[r2SCAN] La2Pt3Ge(102) surface [#25]: E_surf = 0.96 J m⁻²
[r2SCAN] Y4SbS2 [#63]: shear modulus μ = 41 GPa, elastic modulus = 106 GPa
[r2SCAN] Fe3Co4Ge2 [P-3m1]: calculated density = 8.72 g cm⁻³, energy above the lowest-energy combination of other phases = 33 meV atom⁻¹, cohesive energy of the solid = 4.68 eV per atom, density of states at the Fermi level = 0.53 per eV per atom
[HSE06] chalcopyrite CdSiAs2: calculated Eg (direct) = 1.43 eV; vs experiment: band gap = 1.6 eV
[r2SCAN] C6Te2F12 [#14]: cell volume per atom = 15.0 Å³/atom
[r2SCAN+U] Sr4Mg4ZnCo3(PO4)8 [#1] (remark: the magnetic order is undecided): site magnetic moment (max.) = 2.57 Bohr magnetons, magnetic polarization J = 0.06 T, E(lowest non-FM order) − E(FM) = -1 meV per magnetic atom
[HSE06+TS] Ca3Cu2Pb2P4 [P-3m1], scheme: MBD-FI, parts: layers: E_exf (HSE06+TS) = 34.4 meV/Å²
[r2SCAN] Y3Mg2Ru(001) surface [#65]: E_surf = 0.87 J m⁻²
[r2SCAN, against HSE06's band edges] monoclinic HfO2 [#14], silver interstitial: depth of the donor charge transition level from the CBM = 1.06 eV, defect acceptor level above the valence band edge = 4.63 eV, ionisation energy of the defect's deepest level with respect to the closer band edge = 1.59 eV
[r2SCAN+rVV10] α-HC(NH2)2SnI3 [#38]: calculated density = 3.66 g cm⁻³, energy above the lowest-energy combination of other phases = 64 meV atom⁻¹, cohesive energy of the solid = 3.43 eV per atom
[r2SCAN+rVV10] PbCd2I6 [#148]: cell volume per atom = 38.1 Å³/atom
[the study of doping limits (r2SCAN, against HSE06's band edges)] Zn4TeSe2S [#121]: upper limit of the Fermi level under n-type doping, measured down from the CBM = -0.008 eV, p-type doping limit relative to the valence band maximum = -0.33 eV
[HSE06] Ba12La7LuTi8Nb8O60 [#156]: calculated E_gap with SO coupling = 4.05 eV
[r2SCAN+rVV10] zinc-blende AgI: cell volume per atom = 34.6 Å³/atom; vs experiment: volume = 34.31 Å³/atom (diffraction)
[HSE06] Ag3(CO3)2 [#2]: calculated Eg (direct) = 1.59 eV, calculated E_gap with SO coupling = 1.48 eV, calculated density = 4.44 g cm⁻³, energy above the lowest-energy combination of other phases = 34 meV atom⁻¹
[HSE06] FeSi2 [#64]: calculated band gap = 1.61 eV; vs experiment: band gap = 0.86 eV (β, quasidirect)
[r2SCAN+rVV10] BaCu2Te2 [#62]: cell volume per atom = 25.3 Å³/atom
[r2SCAN+U] HgNi7Al16O32 [#8]: site magnetic moment (max.) = 1.68 Bohr magnetons, magnetic polarization J = 0.04 T
[r2SCAN] Ca23GaSn4O32(110) surface [#8]: E_surf = 0.74 J m⁻²
[a hydrogen-like model (on r2SCAN+rVV10's band mass)] AgSbSe [#62], fluorine interstitial (remark: a hydrogen-like estimate): defect acceptor level above the valence band edge = 0.02 eV, ionisation energy of the defect's deepest level with respect to the closer band edge = 0.02 eV
[r2SCAN] Ti6PdGaN2 [#225] (remark: the magnetic order is undecided): site magnetic moment (max.) = 0.21 Bohr magnetons, magnetic polarization J = 0.15 T, modulus of the electron spin polarization P(EF) = 52 %, E(lowest non-FM order) − E(FM) = 1.5 meV per magnetic atom
[r2SCAN] Y(SeH)2Br(001) surface [#11]: E_surf = 0.09 J m⁻²
[r2SCAN] chalcopyrite CdSnP2 [I-42d], (101) surface: E_surf = 0.69 J m⁻²
[HSE06] Y2(CN2)3 [#167]: calculated band gap = 5.23 eV